Computed values

β′-CuZn, +1% biaxial strain parallel to (111); DFT (PBE); DOS within ~0.2 eV of EF: 0.255 states/eV per atom; avg. Fermi velocity vF: 13.31 10⁵ m/s; intraband plasma frequency ωp (isotropic average): 9.542 eV; ωp (basal plane): 9.527 eV; Drude ħω_p (c-axis component): 9.573 eV; orientation-averaged ρλ product: 7.331 10⁻¹⁶ Ω m²
alpha-Al; PBE+D4; DOS within ~0.2 eV of EF: 0.383 states/eV per atom; avg. Fermi velocity vF: 14.87 10⁵ m/s; intraband plasma frequency ωp (isotropic average): 12.43 eV; orientation-averaged ρλ product: 5.008 10⁻¹⁶ Ω m² [experiment: plasma energy = 14.8 eV, product of resistivity and mean free path = 7.6 10⁻¹⁶ Ω m² (single crystal, by Fuchs' model, residual resistivity against thickness)]
fluorite-type Al2Pt, +0.8% biaxial strain parallel to (110); DFT (PBEsol); DOS within ~0.2 eV of EF: 0.394 states/eV per atom; avg. Fermi velocity vF: 9.861 10⁵ m/s; intraband plasma frequency ωp (isotropic average): 7.978 eV; orientation-averaged ρλ product: 8.181 10⁻¹⁶ Ω m²; strain-induced change in total energy: 1.286 meV atom⁻¹; mean biaxial stress (tension positive): 1.443 GPa
Ge2LaRh2 (I4/mmm, no. 139); DFT (r2SCAN); DOS within ~0.2 eV of EF: 0.502 states/eV per atom
fcc Ag; LDA (VWN); DOS within ~0.2 eV of EF: 0.264 states/eV per atom; avg. Fermi velocity vF: 14.17 10⁵ m/s; intraband plasma frequency ωp (isotropic average): 9.202 eV; orientation-averaged ρλ product: 8.365 10⁻¹⁶ Ω m² [experiment: plasma energy = 9.2 eV (optical constants)]
Ag2TaTi (P-6m2, no. 187); DFT (PBE) (remark: doubtful: the average over energy may be far from the value at the Fermi level itself, and can even change the other way); DOS within ~0.2 eV of EF: 1.014 states/eV per atom
LiPd2Sn (Fm-3m, no. 225); optB88-vdW; DOS within ~0.2 eV of EF: 0.428 states/eV per atom; avg. Fermi velocity vF: 8.223 10⁵ m/s
Ti2InN (P63/mmc); DFT (PBEsol); DOS within ~0.2 eV of EF: 0.557 states/eV per atom
alpha-Sn (Fd-3m), -1.6% uniaxial strain along [110]; DFT (r2SCAN); DOS within ~0.2 eV of EF: 0.030 states/eV per atom; strain-induced change in total energy: 1.916 meV atom⁻¹; uniaxial normal stress (compression negative): -1.057 GPa
InTe-II, -2% biaxial strain parallel to (111); PW91; DOS within ~0.2 eV of EF: 0.446 states/eV per atom; avg. Fermi velocity vF: 10.24 10⁵ m/s
AgCuAl2 (P3m1); WC (remark: doubtful); DOS within ~0.2 eV of EF: 0.271 states/eV per atom
W (Im-3m, no. 229), -3% biaxial strain parallel to (001); DFT (r2SCAN); DOS within ~0.2 eV of EF: 0.421 states/eV per atom; avg. Fermi velocity vF: 8.761 10⁵ m/s; intraband plasma frequency ωp (isotropic average): 7.985 eV; ωp (basal plane): 8.093 eV; Drude ħω_p (c-axis component): 7.763 eV; orientation-averaged ρλ product: 7.839 10⁻¹⁶ Ω m² [experiment: W (Im-3m): product of resistivity and mean free path = 10.1 10⁻¹⁶ Ω m² (film, by Fuchs' model, Fuchs-Sondheimer fit of resistivity against thickness); unstrained W (Im-3m): plasma energy = 6.2 eV (295 K, Drude fit), plasma energy = 7 eV (infrared surface-wave interferometry)]
Al2Ti (P-3m1, no. 164); DFT (PBE); DOS within ~0.2 eV of EF: 0.961 states/eV per atom; avg. Fermi velocity vF: 3.676 10⁵ m/s
Mo2IrCu (Pmm2); RPBE; DOS within ~0.2 eV of EF: 0.697 states/eV per atom; avg. Fermi velocity vF: 3.934 10⁵ m/s
Ta2Ti (Cmcm, no. 63); DFT (PBEsol); DOS within ~0.2 eV of EF: 1.692 states/eV per atom; Hill-averaged shear modulus GH: 29.35 GPa; aggregate Young's modulus Y (VRH): 83.32 GPa; Voigt-Reuss-Hill Poisson ratio ν_VRH: 0.420; longitudinal wave velocity of the polycrystalline aggregate: 4.007 km s⁻¹; polycrystalline shear wave velocity: 1.491 km s⁻¹
A15 Mo3Ga (Pm-3n); DFT-LDA; DOS within ~0.2 eV of EF: 0.432 states/eV per atom
Ti2VCN2 (I4mm); PBE+rVV10L; DOS within ~0.2 eV of EF: 0.459 states/eV per atom
Pt2GeSi (Pmm2), on the lattice of Ni2GeSi; DFT (PBE); DOS within ~0.2 eV of EF: 0.107 states/eV per atom
TiRh3 (Pm-3m); WC; DOS within ~0.2 eV of EF: 0.912 states/eV per atom; avg. Fermi velocity vF: 4.085 10⁵ m/s
Al2CuIr (P-6m2, no. 187), fixed AgCuAl2 cell; DFT-LDA; DOS within ~0.2 eV of EF: 0.538 states/eV per atom
Lu (P63/mmc, no. 194); DFT-LDA; DOS within ~0.2 eV of EF: 1.593 states/eV per atom; avg. Fermi velocity vF: 3.357 10⁵ m/s
RuO2 (P42/mnm); optB88-vdW; DOS within ~0.2 eV of EF: 0.559 states/eV per atom
A15 Ta3Au (Pm-3n); vdW-DF-cx; DOS within ~0.2 eV of EF: 1.395 states/eV per atom
ordered GaP0.5As0.5 (R-3m, no. 166); vdW-DF; DOS within ~0.2 eV of EF: 0.550 states/eV per atom; avg. Fermi velocity vF: 7.386 10⁵ m/s